{"compound": "orthorhombic LaGaO3", "space_group": "Imma", "system": "+1.5% isotropic strain within the (010) plane", "method": "r²SCAN+D4", "volume per atom [Å³ per atom]": 11.9, "observed": "unstrained LaGaO3 (Pnma): volume = 11.74 Å³/atom (diffraction)"}
{"compound": "tetragonal AgIn3", "space_group": "I4/mmm", "system": "+1% isotropic strain within the (001) plane", "method": "MACE-MPA-0 (machine-learned potential)", "E_strain [meV atom⁻¹]": 0.558, "average in-plane stress (tensile positive) [GPa]": 0.360}
{"compound": "rhombohedral GeSb2Se2Te2", "space_group": "R-3m", "method": "PBEsol", "heat of formation [eV/atom]": -0.02}
{"compound": "rhombohedral Sn3Ge3As8", "space_group": "R-3m", "method": "r²SCAN+D3(BJ)-ATM", "density of states within about 0.4 eV of the Fermi energy [states/eV per atom]": 0.501}
{"compound": "monoclinic Cs2Sn4Cl5Br5", "space_group": "Cm", "method": "PET-OMAD-S (machine-learned potential)", "heat of formation [eV/atom]": -1.26}
{"compound": "tetragonal NaAs", "space_group": "P4/mmm", "method": "MACE-MPA-0 (machine-learned potential)", "G_Hill [GPa]": 21.98, "Young's modulus E in the Hill approximation [GPa]": 56.22, "elastic constant C11 [GPa]": 80.86, "elastic constant C12 [GPa]": 24.27, "elastic constant C13 [GPa]": 15.38, "elastic constant C33 [GPa]": 110.7}
{"compound": "phenacite-type Ge3N4", "method": "MACE-MPA-0 (machine-learned potential)", "volume per atom [Å³ per atom]": 12.7}
{"compound": "HfO2", "space_group": "P42/nmc", "method": "B3LYP", "calculated lowest direct band-gap energy E_dir [eV]": 6.738, "observed": "HfO2 (phase not stated): smallest direct gap = 5.9 eV"}